DFT results

With DFT-PBEsol, we obtain for TiTaSi2 [Pmm2] a lattice constant a of 3.511 Å, a lattice constant b of 3.770 Å, a lattice constant c of 4.493 Å, a density of 7.957 g/cm³ and a mean distance to the nearest neighbour of 2.584 Å.
With DFT-PBE, we obtain for Sc2InAlO6 [R3] (+2% biaxial strain parallel to (0001)) a lattice constant a of 5.373 Å, a lattice constant c of 13.95 Å, a density of 4.682 g/cm³, a mean distance to the nearest neighbour of 2.017 Å, a shortest distance from Al to its first shell of neighbours of 1.943 Å and a longest distance from Al to its first shell of neighbours of 2.018 Å.
With PET-OMat-S (machine-learned potential), we obtain for Ag3Cu3Sn2 [Pmm2] a shear modulus (Hill average) of 16.85 GPa and a Young's modulus (Hill average) of 47.42 GPa.
Calculations on Ba2LaTaO6 [Amm2] with SevenNet-0 (machine-learned potential) yield an energy of formation of -3.02 eV/atom.
Calculations on SnSi13 [R3] with DFT-PBEsol yield a hole mass (harmonic mean over directions) of 0.214 m_e, a shear modulus (Hill average) of 57.28 GPa, a Young's modulus (Hill average) of 141.3 GPa, an elastic constant C11 of 171.5 GPa and an elastic constant C12 of 50.68 GPa.
Calculations on ZrSiC2 [P3m1] with MACE-MPA-0+D3(BJ) (machine-learned potential) yield a lowest optical phonon at the zone centre (negative if imaginary) of -68.96 cm⁻¹.
With DFT-PBEsol, we obtain for PdCoOS [R3m] (+1% biaxial strain parallel to (11-20)) a mean Fermi velocity of 2.665 10⁵ m/s, an energy relative to the unstrained cell of 2.713 meV/atom and a mean in-plane stress, positive in tension of 3.508 GPa.
Calculations on Pd3Bi2AlCl2 [I-4m2] (at 1 GPa) with rev-vdW-DF2 yield a density of states within about 0.2 eV of the Fermi level of 0.313 states/eV per atom.
With rev-vdW-DF2, we obtain for ordered SnTe0.5Se0.5 [Pmc2_1] a density of 6.152 g/cm³, a mean distance to the nearest neighbour of 2.841 Å, a lattice constant a of 4.335 Å, a lattice constant b of 4.622 Å, a lattice constant c of 11.96 Å and a mean distance from the Sn site to its 3 nearest neighbours of 2.914 Å.
With SevenNet-0+D3(BJ) (machine-learned potential), we obtain for SbGaAs2 [R3m] a volume of 27.4 Å³/atom.
With DFT-PBEsol, we obtain for Ru2Ir5Co5 [P3m1] (+1% biaxial strain parallel to (10-10)) a volume of 12.8 Å³/atom.
With TPSS, we obtain for vacancy-ordered double perovskite Cs2GeCl6 [Fm-3m] a calculated smallest direct gap of 2.525 eV.
Calculations on In4Ga3AlN8 [P-4] with MACE-MPA-0 (machine-learned potential) yield an energy of formation of -0.32 eV/atom.
Calculations on Al2B4N5As [Cm] with rVV10 yield a density of 2.590 g/cm³, a mean distance to the nearest neighbour of 1.568 Å, a lattice constant a of 14.61 Å, a lattice constant b of 2.617 Å, a lattice constant c of 8.749 Å and a β of the conventional cell of 111.9 °.
Calculations on Fe2NiF6 [P4_2/mnm] with PBE+U yield a largest spin moment on one atom of 3.780 μB.
Calculations on mercurous tungstate [C2/c] with r2SCAN+rVV10 yield a mean distance from the W site to its 4 nearest neighbours of 1.845 Å.
Calculations on fluorite-type copper dialuminide with PET-MAD-S 1.6 (machine-learned potential) (remark: without LO-TO splitting) yield a top optical phonon of 282 cm-1.
Calculations on MgFeCr4O8 [Imm2] (under uniaxial strain of -1.5% in the [100] direction) with DFT-PBEsol yield a net moment of 0.29 μB/atom.
With DFT (r2SCAN), we obtain for titanium [Fm-3m] (at 2 GPa) a density of states within about 0.2 eV of the Fermi level of 1.526 states/eV per atom, a mean Fermi velocity of 3.597 10⁵ m/s and an enthalpy relative to the P6/mmm structure of 91.73 meV/atom.
With DFT-PBE, we obtain for zinc-blende magnesium sulfide (remark: without LO-TO splitting) a top optical phonon of 332 cm-1. When MgS (Fm-3m) is measured, the highest zone-centre phonon is 240 cm⁻¹ (infrared spectroscopy).
With rVV10, we obtain for manganese(II) chloride [P-3m1] (remark: not the ground state) a shear modulus (Hill average) of 12.29 GPa, a Young's modulus (Hill average) of 31.85 GPa, an elastic constant C11 of 65.70 GPa, an elastic constant C12 of 24.18 GPa, an elastic constant C13 of 12.46 GPa and an elastic constant C33 of 28.85 GPa.
With GFN1-xTB (tight binding), we obtain for Si2GeN4 [P2_1/m] (under uniaxial strain of +1% in the [010] direction) a lowest optical phonon at the zone centre (negative if imaginary) of 109.7 cm⁻¹.
Calculations on A7 antimony (under uniaxial strain of +1.5% in the [0001] direction) with PET-OMat-S (machine-learned potential) (remark: without LO-TO splitting) yield a top optical phonon of 150 cm-1. Measurements on unstrained Sb (R-3m) find a highest zone-centre phonon of 155.8 cm⁻¹ (single crystal, 7 K, femtosecond pump-probe reflectivity).
Calculations on MoReS2Se2 [Cm] with PBE+D3(BJ) yield a lattice constant a of 25.46 Å, a lattice constant b of 3.171 Å, a lattice constant c of 5.542 Å, a density of 7.652 g/cm³, a mean distance to the nearest neighbour of 2.426 Å and a β of the conventional cell of 102.1 °.